| Formula | Space group | expt. | Method | Result |
|---|---|---|---|---|
| monoclinic TlAuI2 | #12 | - | HSE06 | total magnetic moment per atom 0.0 μB per atom |
| K3CuS2 | Ibam | - | HSEsol | volume per atom 30 Å^3/atom |
| monoclinic CuMnF4 | #12 | - | r2SCAN+U | formation energy with respect to competing phases 37 meV/atom |
| ZrCo3Si2 | P6/mmm | - | r2SCAN | ΔHf -0.6 eV/atom |
| cubic Ni2HfGa | #225 | volume = 13.81 Å³/atom (diffraction) | PBE | volume per atom 14 Å^3/atom |
| hexagonal TbMn6GaGe5 | #187 | - | r2SCAN | ΔHf -0.3 eV/atom |
| Ca18B7N7F36 | P3 | - | r2SCAN | crystallographic density Dx 2.97 g/cm³; formation energy with respect to competing phases 32 meV/atom; cohesive energy per atom 5.77 eV/atom |
| hexagonal Ag2MoO3(SeO3) | #173 | - | r2SCAN+U | crystallographic density Dx 5.58 g/cm³; formation energy with respect to competing phases 76 meV/atom |
| Na2Pd2Sn | R-3m | - | r2SCAN | crystallographic density Dx 6.15 g/cm³; cohesive energy per atom 3.07 eV/atom; density of states at the Fermi level 0.381 per eV per atom |
| Na2LaTiO4 | P2/c | - | r2SCAN | ΔHf -2.7 eV/atom |
| orthorhombic MnOF | #62 | - | PBE | total magnetic moment per atom 0.0 μB per atom |
| scheelite-type KRuO4 | - | density = 3.32 g/cm³ | r2SCAN | crystallographic density Dx 3.37 g/cm³; formation energy with respect to competing phases -17 meV/atom; cohesive energy per atom 4.31 eV/atom |